Simulation summary

Crystal, Space group, System, Method, Volume [Å³/atom], expt.
r-boron nitride, "R3m, #160", -, rev-vdW-DF2, 8.9, BN (F-43m): volume = 5.91 Å³/atom (diffraction)
WMoO6, P4/mmm, at 4 GPa, MACE-MPA-0 (machine-learned potential), 14.1, -
PdMgTe₄, "P2₁/c, #14", under biaxial strain of +0.5% in the (010) plane, PBE, 28.6, -
ScYO3, R3c, -2.25% uniaxial strain along [0001], r2SCAN, 12.7, -
FeNbAs2Cl2, P-6m2, +1% biaxial strain in the (0001) plane, vdW-DF-cx, 18.3, -
Li2TaNbS6, R-3, -1.5% uniaxial strain along [0001], PBEsol, 18.4, -
Ca₄Te₃Se, "Pm3̄m, #221", -, PBEsol, 29.9, -
GdYO3, P3m1, -, MACE-MPA-0+D3(BJ) (machine-learned potential), 13.8, -
rock-salt cadmium selenide, -, -, PBEsol, 22.4, CdSe (P63mc): volume = 28.05 Å³/atom (diffraction)
ScNbO4, Cmmm, +0.75% uniaxial strain along [100], PBE, 12.2, -
In₃Hg₂RhCe, "P4̄m2, #115", -, MACE-MPA-0 (machine-learned potential), 24.1, -
HfPdSi, Pnma, at 10 GPa, PBE, 15.4, HfPdSi (Pnma) at ambient pressure: volume = 16.05 Å³/atom (diffraction)